Simulation summary

* HfVO4 in I-4m2, started as I-4m2: DFT (PBEsol) net moment 0.16 μB/atom
* Mg2Mn2N (magnesium manganese nitride) in P4/mmm, No. 123: DFT (PBE) net moment 0.00 μB/atom
* Ca-Ni-Ag compound CaNi9Ag2 in P63/mmc, No. 194: DFT (PBE) net moment 0.29 μB/atom
* SrRuO3 (strontium ruthenium oxide) in Imma, No. 74: revPBE net moment 0.38 μB/atom; vs lab value: SrRuO3 (orthorhombic perovskite, Pnma): saturation moment per atom = 0.28 μB
* Mn3SSe2 in C2/m, No. 12, +1.5% equibiaxial strain in (010): DFT (PBEsol) net moment 0.00 μB/atom
* F6Ni3O6V4 in C2, No. 5: PBE+U net moment 0.10 μB/atom
* Pb3Ru2O7 (lead ruthenium oxide) in I4/mmm, No. 139: LAK (remark: doubtful) net moment 0.33 μB/atom
* Co-Zn compound CoZn in P-6m2, No. 187, +1.5% equibiaxial strain in (0001): r2SCAN meta-GGA net moment 0.85 μB/atom
* Ta2V2Ni2C in I-4m2: DFT (PBE) net moment 0.00 μB/atom
* Rb2CrF6 in Fm-3m, +3% biaxial strain in the (001) plane, other dimensions held: DFT (PBE) net moment 0.22 μB/atom
* CuCoMnO4 (copper cobalt manganese oxide) in Cmcm, No. 63: PBE+U net moment 0.14 μB/atom
* La2RuScO6 (lanthanum ruthenium scandium oxide) in P4/mmm, No. 123, under an applied pressure of 3 GPa: DFT (PBEsol) net moment 0.06 μB/atom
* FePtPdNi in Pmmm: DFT (PBEsol) net moment 1.19 μB/atom
* Co-Pt-Al compound Co2PtAl in Pmmm, No. 47: DFT (PBEsol) net moment 0.59 μB/atom
* Heusler FeCo2Ge in Fm-3m: DFT (PBEsol) net moment 1.36 μB/atom; vs lab value: saturation moment per atom = 1.525 μB (polycrystal, magnetometry)
* S2Se2SnV in P-3m1, No. 164, lattice parameters set to VPtS2Se2 values: WC net moment 0.21 μB/atom